Crystal & Space group & experiment & Method & Result \\
\hline
In2S3 & I41/amd & - & DFT (r2SCAN) & m*_DOS (electrons) 0.19 m0; conduction-band effective DOS at 300 K 2.1e+18 per cm³; CB1–CB2 separation 0.47 eV; hole eff. mass 1.6 m0; mh* (DOS) 4.7 m0; effective density of states for holes at T = 300 K 2.6e+20 per cm³ \\
RbV₂IO₈ & C2/m, no. 12 & - & DFT (r2SCAN) & m*_DOS (electrons) 1.9 m0; conduction-band effective DOS at 300 K 6.5e+19 per cm³; CB1–CB2 separation 0.43 eV; hole eff. mass 3.2 m0; mh* (DOS) 3.4 m0; effective density of states for holes at T = 300 K 1.6e+20 per cm³ \\
MgZnSi₂O₆ & C2/c, no. 15 & - & DFT (r2SCAN) & m*_DOS (electrons) 0.48 m0; conduction-band effective DOS at 300 K 8.3e+18 per cm³; CB1–CB2 separation 2.36 eV; hole eff. mass 7.9 m0; mh* (DOS) 11 m0; effective density of states for holes at T = 300 K 9e+20 per cm³ \\
CuAuGa2Te4 & I-4 & - & r²SCAN+rVV10 & m*_DOS (electrons) 0.044 m0; conduction-band effective DOS at 300 K 2.3e+17 per cm³; CB1–CB2 separation 1.19 eV; hole eff. mass 0.44 m0; mh* (DOS) 0.92 m0; effective density of states for holes at T = 300 K 2.2e+19 per cm³ \\
K₂LiPu₃O₁₂ & R-3m, no. 166 & - & DFT (r2SCAN) & m*_DOS (electrons) 3.5 m0; conduction-band effective DOS at 300 K 1.6e+20 per cm³; CB1–CB2 separation within the CBM spin channel 0.25 eV; absolute energy difference between the majority- and minority-spin conduction band edges 0.08 eV; hole eff. mass 5.3 m0; mh* (DOS) 4.0 m0 \\
LiHfSbS₄ & Imma, no. 74 & - & DFT (r2SCAN) & m*_DOS (electrons) 1.6 m0; conduction-band effective DOS at 300 K 4.9e+19 per cm³; CB1–CB2 separation 0.55 eV; hole eff. mass 0.39 m0; mh* (DOS) 0.45 m0; effective density of states for holes at T = 300 K 7.5e+18 per cm³ \\
MgNb₂Rh₃Sb₃ & Cc, no. 9 & - & DFT (r2SCAN) & m*_DOS (electrons) 0.81 m0; conduction-band effective DOS at 300 K 1.8e+19 per cm³; CB1–CB2 separation 0.39 eV; hole eff. mass 2.4 m0; mh* (DOS) 5.6 m0; effective density of states for holes at T = 300 K 3.4e+20 per cm³ \\
BaGd₂Te₄ & Pnma, no. 62 & - & r²SCAN+rVV10 & m*_DOS (electrons) 0.58 m0; conduction-band effective DOS at 300 K 1.1e+19 per cm³; CB1–CB2 separation within the CBM spin channel 0.18 eV; hole eff. mass 0.62 m0; mh* (DOS) 0.97 m0; effective density of states for holes at T = 300 K 2.4e+19 per cm³ \\
RbCeTeCl2 & Cmcm & - & r²SCAN+rVV10 & m*_DOS (electrons) 1.5 m0; conduction-band effective DOS at 300 K 4.5e+19 per cm³; CB1–CB2 separation within the CBM spin channel 0.60 eV; mh* (DOS) 26 m0; effective density of states for holes at T = 300 K 3.3e+21 per cm³; ΔE to next VB (same spin) 1.16 eV \\
K3NaV2O7 & C2/m & - & DFT (r2SCAN) & m*_DOS (electrons) 6.5 m0; conduction-band effective DOS at 300 K 4.2e+20 per cm³; CB1–CB2 separation 0.02 eV; hole eff. mass 4.7 m0; mh* (DOS) 5.6 m0; effective density of states for holes at T = 300 K 3.3e+20 per cm³ \\
Na₆BrCl₅ & C2/m, no. 12 & - & DFT (r2SCAN) & m*_DOS (electrons) 0.39 m0; conduction-band effective DOS at 300 K 6.2e+18 per cm³; CB1–CB2 separation 1.86 eV; hole eff. mass 4.2 m0; mh* (DOS) 6.8 m0; effective density of states for holes at T = 300 K 4.5e+20 per cm³ \\
K₃Ac₂NpS₆ & C2/m, no. 12 & - & r²SCAN+rVV10 & m*_DOS (electrons) 1.2 m0; conduction-band effective DOS at 300 K 3.1e+19 per cm³; CB1–CB2 separation within the CBM spin channel 0.01 eV; hole eff. mass 32 m0; mh* (DOS) 13 m0; effective density of states for holes at T = 300 K 1.2e+21 per cm³ \\
β′-MoO₃ & - & - & DFT (r2SCAN) & m*_DOS (electrons) 1.3 m0; conduction-band effective DOS at 300 K 3.9e+19 per cm³; CB1–CB2 separation 0.00 eV; hole eff. mass 2.7 m0; mh* (DOS) 7.3 m0; effective density of states for holes at T = 300 K 4.9e+20 per cm³ \\
YMn2AlO2(BO3)2 & Pc & - & r²SCAN+U & m*_DOS (electrons) 0.52 m0; conduction-band effective DOS at 300 K 9.4e+18 per cm³; CB1–CB2 separation within the CBM spin channel 0.46 eV; hole eff. mass 15 m0; mh* (DOS) 9.2 m0; effective density of states for holes at T = 300 K 7e+20 per cm³ \\
C14H10N8S2 & P-1 & - & r²SCAN+rVV10 & m*_DOS (electrons) 7.2 m0; conduction-band effective DOS at 300 K 4.9e+20 per cm³; CB1–CB2 separation 0.12 eV; hole eff. mass 7.0 m0; mh* (DOS) 6.1 m0; effective density of states for holes at T = 300 K 3.8e+20 per cm³ \\
Cs2Ni3S4 & Fmmm & - & DFT (r2SCAN) & m*_DOS (electrons) 3.9 m0; conduction-band effective DOS at 300 K 1.9e+20 per cm³; CB1–CB2 separation 0.17 eV; hole eff. mass 3.0 m0; mh* (DOS) 6.9 m0; effective density of states for holes at T = 300 K 4.6e+20 per cm³ \\
WSe2 & P-6m2 & WSe2 (2H (Bernal-stacked) bilayer, P63/mmc): hole mass 0.38 m_e (few layers, 2 layers, scanning SET compressibility) & r²SCAN+rVV10 & m*_DOS (electrons) 1.9 m0; conduction-band effective DOS at 300 K 6.3e+19 per cm³; CB1–CB2 separation 0.04 eV; hole eff. mass 1.0 m0; mh* (DOS) 0.89 m0; effective density of states for holes at T = 300 K 2.1e+19 per cm³ \\
epsilon-Lu₂S₃ & - & - & DFT (r2SCAN) & m*_DOS (electrons) 6.2 m0; conduction-band effective DOS at 300 K 3.9e+20 per cm³; CB1–CB2 separation 0.00 eV; hole eff. mass 1.0 m0; mh* (DOS) 1.2 m0; effective density of states for holes at T = 300 K 3.2e+19 per cm³ \\
SrTi₂O₅ & C2, no. 5 & - & DFT (r2SCAN) & m*_DOS (electrons) 1.2 m0; conduction-band effective DOS at 300 K 3.3e+19 per cm³; CB1–CB2 separation 0.16 eV; hole eff. mass 4.8 m0; mh* (DOS) 6.8 m0; effective density of states for holes at T = 300 K 4.4e+20 per cm³ \\
Al3O3N & Pnma & - & DFT (r2SCAN) & m*_DOS (electrons) 0.38 m0; conduction-band effective DOS at 300 K 5.9e+18 per cm³; CB1–CB2 separation 1.34 eV; hole eff. mass 1.7 m0; mh* (DOS) 2.8 m0; effective density of states for holes at T = 300 K 1.2e+20 per cm³ \\
K₂CuVCl₆ & C2, no. 5 & - & r²SCAN+U+rVV10 & m*_DOS (electrons) 2.0 m0; conduction-band effective DOS at 300 K 7.2e+19 per cm³; CB1–CB2 separation within the CBM spin channel 1.37 eV; absolute energy difference between the majority- and minority-spin conduction band edges 1.56 eV; hole eff. mass 5.8 m0; mh* (DOS) 6.2 m0 \\
Cs₂KTaPo₄ & I-42m, no. 121 & - & r²SCAN+rVV10 & m*_DOS (electrons) 0.84 m0; conduction-band effective DOS at 300 K 1.9e+19 per cm³; CB1–CB2 separation 0.06 eV; hole eff. mass 0.85 m0; mh* (DOS) 1.4 m0; effective density of states for holes at T = 300 K 4.2e+19 per cm³ \\
YInSe2 & R3m & - & r²SCAN+rVV10 & m*_DOS (electrons) 1.3 m0; conduction-band effective DOS at 300 K 3.6e+19 per cm³; CB1–CB2 separation 0.66 eV; hole eff. mass 0.26 m0; mh* (DOS) 0.29 m0; effective density of states for holes at T = 300 K 3.8e+18 per cm³ \\
KYbP2O7·2H2O & P21/c & - & DFT (r2SCAN) & m*_DOS (electrons) 10 m0; conduction-band effective DOS at 300 K 8e+20 per cm³; CB1–CB2 separation within the CBM spin channel 0.00 eV; absolute energy difference between the majority- and minority-spin conduction band edges 4.60 eV; hole eff. mass 43 m0; mh* (DOS) 11 m0 \\
CaFe₂O(BO₃)₂ & R32, no. 155 & - & r²SCAN+U & m*_DOS (electrons) 26 m0; conduction-band effective DOS at 300 K 3.4e+21 per cm³; CB1–CB2 separation within the CBM spin channel 0.00 eV; hole eff. mass 7.2 m0; mh* (DOS) 11 m0; effective density of states for holes at T = 300 K 9.7e+20 per cm³ \\
RbGaI₂ & R-3m, no. 166 & - & r²SCAN+rVV10 & m*_DOS (electrons) 0.58 m0; conduction-band effective DOS at 300 K 1.1e+19 per cm³; CB1–CB2 separation 1.02 eV; hole eff. mass 3.1 m0; mh* (DOS) 12 m0; effective density of states for holes at T = 300 K 1.1e+21 per cm³ \\
Na₃USe₄ & Cmmm, no. 65 & - & r²SCAN+rVV10 & m*_DOS (electrons) 6.0 m0; conduction-band effective DOS at 300 K 3.7e+20 per cm³; CB1–CB2 separation within the CBM spin channel 0.03 eV; hole eff. mass 3.4 m0; mh* (DOS) 8.3 m0; effective density of states for holes at T = 300 K 6e+20 per cm³ \\
K₄Tl₃MnO₈ & C2/m, no. 12 & - & DFT (r2SCAN) & m*_DOS (electrons) 0.39 m0; conduction-band effective DOS at 300 K 6.1e+18 per cm³; CB1–CB2 separation within the CBM spin channel 0.73 eV; hole eff. mass 4.7 m0; mh* (DOS) 4.8 m0; effective density of states for holes at T = 300 K 2.7e+20 per cm³ \\
SmH2I & R-3m & - & r²SCAN+rVV10 & m*_DOS (electrons) 4.7 m0; conduction-band effective DOS at 300 K 2.6e+20 per cm³; CB1–CB2 separation 0.43 eV; hole eff. mass 0.41 m0; mh* (DOS) 0.63 m0; effective density of states for holes at T = 300 K 1.3e+19 per cm³ \\
HoAgS2 & P41212 & - & DFT (r2SCAN) & m*_DOS (electrons) 0.66 m0; conduction-band effective DOS at 300 K 1.3e+19 per cm³; CB1–CB2 separation 0.00 eV; hole eff. mass 1.2 m0; mh* (DOS) 2.9 m0; effective density of states for holes at T = 300 K 1.2e+20 per cm³ \\
Ca₂CeMoO₆ & P2₁/c, no. 14 & - & r²SCAN+U & m*_DOS (electrons) 5.6 m0; conduction-band effective DOS at 300 K 3.3e+20 per cm³; CB1–CB2 separation within the CBM spin channel 0.00 eV; absolute energy difference between the majority- and minority-spin conduction band edges 0.17 eV; hole eff. mass 2.5 m0; mh* (DOS) 3.1 m0 \\
PuTaO₆ & C2/m, no. 12 & - & DFT (r2SCAN) & m*_DOS (electrons) 2.1 m0; conduction-band effective DOS at 300 K 7.5e+19 per cm³; CB1–CB2 separation within the CBM spin channel 0.11 eV; hole eff. mass 3.0 m0; mh* (DOS) 5.8 m0; effective density of states for holes at T = 300 K 3.5e+20 per cm³ \\